| crystal | symmetry | case | method | remark | result | experiment |
|---|---|---|---|---|---|---|
| rhombohedral CaCNSb | R3m | - | PBEsol | - | atomic volume 23 Å^3/atom | - |
| MnFePdNi9 | Amm2 | - | PET-OMat-S (machine-learned potential) | - | Hill-averaged shear modulus GH 85.36 GPa; VRH-averaged elastic modulus E 221.5 GPa | - |
| cubic HfNiSi | F-43m | -1.5% isotropic strain within the (001) plane | PBEsol | doubtful | effective mass of electrons 0.62 m₀ | - |
| orthorhombic Ag2Bi2Se3S | Imm2 | - | LDA | - | calculated density 8.247 g/cm3; average nearest-neighbor distance 2.744 Å; a 5.631 Å; lattice parameter b 5.727 Å; c-axis lattice parameter 11.27 Å; avg. NN distance at the Ag site (6 neighbors) 2.808 Å | - |
| trigonal LaCeCu2Sn2 | P-3m1 | +1.5% isotropic strain within the (11-20) plane | PBE | - | calculated band gap 0.0 eV | - |
| orthorhombic InGaAl4P6 | C222 | +1.5% [010] uniaxial strain | GW (G₀W₀@PBE) | - | calculated band gap 2.1 eV | - |
| monoclinic ordered Mg0.5Zn0.5O | C2/m | - | PBEsol | - | effective mass of electrons 0.26 m₀ | - |
| hexagonal ordered Si0.5Ge0.5 | P6_3mc | -3% isotropic strain within the (0001) plane | PBEsol | - | lowest ω_opt(Γ) (< 0 if imaginary) 50.00 1/cm | - |
| TlAlTe2 | I4/mcm | - | r2SCAN | - | reciprocal of the direction-averaged inverse hole effective mass 0.538 m₀ | - |
| HfTi2Se5Te | - | isolated sheet, at the lattice parameters of HfZr2Se5Te | PBE | doubtful | D(E) averaged from about 0.2 eV below to about 0.2 eV above EF 0.146 states/eV per atom | - |
| wurtzite aluminium antimonide | - | - | PBEsol | - | calculated density 4.235 g/cm3; average nearest-neighbor distance 2.663 Å; a 4.341 Å; c-axis lattice parameter 7.148 Å; d_min(Al–any atom) 2.663 Å | AlSb (F-43m): density 4.26 g/cm³ (300 K) |
| monoclinic MoCrSi2S2 | P2/m | - | PBE | not the ground state | D(E) averaged from about 0.2 eV below to about 0.2 eV above EF 0.615 states/eV per atom; spin polarisation of the electronic states near the Fermi level 9.45 %; highest spin magnetic moment among all atomic sites 1.147 μ_B | - |
| Sn3Nb3C4Ge2 | P3m1 | - | rev-vdW-DF2 | - | calculated density 6.168 g/cm3; average nearest-neighbor distance 2.221 Å; a 3.368 Å; c-axis lattice parameter 22.69 Å; avg. 1NN shell distance (Nb site) 2.076 Å | - |
| orthorhombic Ba2TiPbO6 | Amm2 | - | PBEsol | - | a 8.143 Å; lattice parameter b 5.939 Å; c-axis lattice parameter 6.005 Å; calculated density 7.155 g/cm3; average nearest-neighbor distance 2.128 Å | - |
| aluminium arsenide | - | at 1 GPa | PBEsol | - | average ε∞ 9.489 | AlAs (sphalerite, F-43m) at ambient pressure: electronic permittivity 8.16 (extrapolated to high frequency) |
| hexagonal K3Cl2I | P-6m2 | at 2 GPa | PBE | - | reciprocal of the direction-averaged inverse hole effective mass 0.888 m₀ | - |
| NbSnS4 | - | sheet | r2SCAN | - | electron work function 5.7 eV | - |
| Sr4MgZr3O10 | I-4m2 | - | CHGNet 0.3.0 (machine-learned potential) | - | atomic volume 18 Å^3/atom | - |
| orthorhombic PbMn2SeTe2 | Imm2 | at the lattice parameters of PbMg2SeTe2 | r2SCAN | - | calculated band gap 0.8 eV | - |
| Mo | P63/mmc | - | PBE | - | atomic volume 16 Å^3/atom | Mo (Im-3m): volume 15.57 Å³/atom (diffraction) |
| copper | - | - | optB86b-vdW | - | D(E) averaged from about 0.2 eV below to about 0.2 eV above EF 0.296 states/eV per atom; Fermi-surface average of vF 11.08 10⁵ m/s; Hill-averaged shear modulus GH 53.38 GPa; VRH-averaged elastic modulus E 143.2 GPa; C11 187.4 GPa; C12 132.4 GPa | shear modulus 48.3 GPa (293 K, isotropic aggregate), Young's modulus 125 GPa (fcc, 298 K), C11 170 GPa (fcc, single crystal, 298 K), C12 121 GPa (fcc, single crystal, 298 K) |
| monoclinic In7P6As | Cm | - | GFN1-xTB (tight binding) | - | lowest ω_opt(Γ) (< 0 if imaginary) 35.02 1/cm | - |
| trigonal AlB2P2As | P3m1 | biaxially strained by +3% in the (10-10) plane, cell otherwise fixed | r2SCAN | - | D(E) averaged from about 0.2 eV below to about 0.2 eV above EF 0.084 states/eV per atom; E_strained − E_unstrained 24.96 meV per atom; average in-plane stress (tensile positive) 8.311 GPa | - |
| trigonal PtIrAl | P3m1 | at the lattice parameters of PtCuAl | PBEsol | - | D(E) averaged from about 0.2 eV below to about 0.2 eV above EF 0.360 states/eV per atom; Fermi-surface average of vF 7.189 10⁵ m/s | - |